First-principles data

Task: estimate the WC result for HfTaMo2 (P4/mmm).
Answer: formation energy per atom -0.08 eV atom⁻¹

Q: What does SevenNet-l3i5 (machine-learned potential) give for LuLaC2 (R-3m, no. 166)?
A: The single-crystal elastic constant C44 is 46.78 GPa, the ν_VRH is 0.338, the isotropic aggregate V_P is 4.937 km/s, the transverse elastic wave velocity in the polycrystal is 2.440 km/s and the Debye characteristic temperature from elastic data is 314.3 K.

Q: What does LDA give for BaIn2 (P6/mmm, no. 191)?
A: The density of states N(E) averaged over approximately E_F ± 0.2 eV is 0.834 states/eV per atom, the mean Fermi velocity ⟨v_F⟩ is 3.264 10⁵ m/s, the shear modulus (VRH average) is 20.52 GPa, the VRH Young's modulus is 51.67 GPa, the single-crystal elastic constant C11 is 84.71 GPa and the single-crystal elastic constant C12 is 28.36 GPa.

Task: estimate the HSE06 result for VS (Pnma) (-0.5% biaxial strain in the (001) plane).
Answer: volume per atom 13.2 A^3/atom
As measured, unstrained VS (Pnma) has a volume of 14.11 Å³/atom (diffraction).

Q: What does PBEsol give for BaZn3Ga (I4mm)?
A: The density of states N(E) averaged over approximately E_F ± 0.4 eV is 0.568 states/eV per atom, the shear modulus (VRH average) is 24.69 GPa, the VRH Young's modulus is 64.18 GPa, the single-crystal elastic constant C11 is 104.1 GPa, the single-crystal elastic constant C12 is 12.67 GPa and the single-crystal elastic constant C13 is 43.88 GPa.

Q: What does PBEsol+SOC give for MnPt2Ni9 (P-3m1, no. 164)?
A: The magnetic moment per atom is 0.79 μ_B/atom.

Task: estimate the PBEsol result for Ta2VCN2 (Cm, no. 8) (with the lattice vectors of Ta2NbCN2).
Answer: e-ph coupling constant 0.383 and electron mean free path λ (300 K) 3.588 nm

Q: What does PBEsol give for WCuIrRh (I-4m2, no. 119)?
A: The K_0 is 307 GPa.